1. GeScSbSe4 in No. 119, uniaxial strain ∥ [001]: +2.4%: r2SCAN meta-GGA V/N 25.4 A^3/atom
2. ordered Ba0.5Sr0.5TiO3 in No. 6, +1.6% (100) biaxial strain: PET-OMAD-S (machine-learned potential) V/N 12.4 A^3/atom
3. alpha-quartz GeO2 in No. 152: rigid-ion Morse (force field) V/N 16.6 A^3/atom [experimental value: volume = 13.54 Å³/atom (298 K, diffraction)]
4. wurtzite SiGe in P63mc: vdW-DF-C09 V/N 21.8 A^3/atom
5. BN in P63/mmc, +1% biaxial strain in the (0001) plane: rVV10 V/N 9.4 A^3/atom [experimental value: unstrained BN (P63/mmc): volume = 9.04 Å³/atom (diffraction)]
6. BeHgS2 in No. 160: revPBE+D3(BJ) V/N 18.8 A^3/atom
7. MgLaYO4 in I4mm: DFT (PBE) V/N 13.0 A^3/atom
8. MgSiN2 in No. 187: DFT-LDA V/N 12.6 A^3/atom